Simulation summary

When O3-LiNiO2 (+1.5% isotropic strain within the (0001) plane) is calculated with DFT-PBEsol, the magnetic moment is 0.25 μ_B/atom. We ran DFT-PBE on Al1 La1 O3 (I4/mcm, #140) (uniaxial strain ε = +1% along [001]) and found that its strain averaged over the two transverse directions is -0.285 %. Experiment gives ZrAs (P63/mmc) a band gap of 0 eV (metallic, no gap). When NaCl-type ZrAs is calculated with WC, the computed bandgap energy is 0.00 eV. When Ag1 Cd1 Zn2 (Fm-3m, #225) is calculated with DFT-PBE, the DOS near EF (about ±0.2 eV) is 0.187 states/eV per atom, the average Fermi velocity is 15.38 10⁵ m/s, the C11 is 105.6 GPa, the C12 is 105.8 GPa and the C44 is 65.49 GPa. We ran HSE06@PBE on Cd1 Mg3 S3 Te1 (P3m1, #156) (-1% isotropic strain within the (0001) plane) and found that its computed minimum direct energy gap is 1.668 eV. When In6GaAs7 (R3m) is calculated with DFT-PBE, the lattice parameter along the a axis is 4.336 Å, the c-axis length is 74.34 Å, the D_calc is 5.282 g/cm3, the avg. NN distance rNN is 2.637 Å, the minimum first-shell distance around As is 2.496 Å and the longest center-to-vertex distance in the As coordination polyhedron is 2.685 Å. When 2H-Si (-2.25% (0001) biaxial strain, out-of-plane dimension fixed) is calculated with MACE-MPA-0 (machine-learned potential), the strain energy is 14.72 meV per atom and the mean in-plane stress (negative in compression) is -5.337 GPa. We ran DFT-PBEsol on In1 Mn1 O3 (P6_3/mmc, #194) and found that its magnetic moment is 0.78 μ_B/atom. We ran rev-vdW-DF2 on Ag1 Au3 S8 (Amm2, #38) and found that its V/N is 20.5 Å^3/atom. Experiment gives unstrained Br1 Hg1 (I4/mmm) a volume of 30.00 Å³/atom (diffraction). We ran r²SCAN+D3(BJ) on Br1 Hg1 (I4/mmm, #139) (uniaxial strain ε = -0.8% along [100]) and found that its V/N is 30.4 Å^3/atom. We ran DFT-PBE on Co2 Ru1 Si6 (P-3m1, #164) (at 5 GPa) and found that its ΔV/V0 is -2.591 %. We ran DFT-PBE on HfZr3O8 (C222) (+2.25% biaxial strain in the (001) plane, other dimensions held) (remark: doubtful) and found that its directional harmonic mean hole mass ⟨1/mh*⟩⁻¹ is 1.281 m_e.